Cr₃CsK₂Te₆ (C2/m), non-spin-polarized | r²SCAN | calculated VBM–CBM gap: 0.00 eV
BaNiPb₂ (Cmcm) | GGA-PBEsol | D_calc: 9.267 g/cm^3 | average nearest-neighbor distance ⟨dNN⟩: 2.840 angstrom | a-axis lattice constant: 4.865 angstrom | lattice constant b: 18.73 angstrom | unit-cell parameter c: 4.802 angstrom | mean first-shell distance ⟨R⟩ for the Pb site: 2.667 angstrom
Ga₃O (P6₃22) | r²SCAN | calculated VBM–CBM gap: 0.00 eV
C22H10Cl4N2 (P-1), at 3 GPa | BEEF-vdW | calculated VBM–CBM gap: 1.33 eV
O₆TeY₂ (I4̄2m) | revTPSS | mean atomic volume: 14.5 Å³/atom [observed: O6TeY2 (P212121): volume 13.08 Å³/atom (293 K, diffraction)]
Cl₆CsHgTl (P312) | GGA-PBEsol | wavenumber of the lowest-lying optical phonon at the Brillouin zone centre (negative if imaginary): 31.27 1/cm
B₆CaO₁₂Sr₂ (R3̄) | MACE-MPA-0 (machine-learned potential) | mean atomic volume: 12.2 Å³/atom
CH₆N₃O₄Re (P1̄) | r²SCAN+D3(BJ) (remark: doubtful: two programs disagree under rVV10) | minimum first-shell coordination distance d_min of O: 1.737 angstrom
Mg2GaVO6 (R3), on the lattice of Mg2InVO6 | HSE | calculated Eg (direct): 3.513 eV | orientationally averaged effective hole mass (harmonic average): 1.422 m_e
YAlCO (P63mc) | HSE | calculated Eg (direct): 3.135 eV | median optical excitation energy: 6.772 eV
lanthanum tantalate (I4₁/a), pressurized to 5 GPa | HSE | calculated Eg (direct): 6.483 eV
Ba₂GeSe₄ (P2₁/m), (100)-plane biaxial strain: +1% | HSE | calculated Eg (direct): 2.485 eV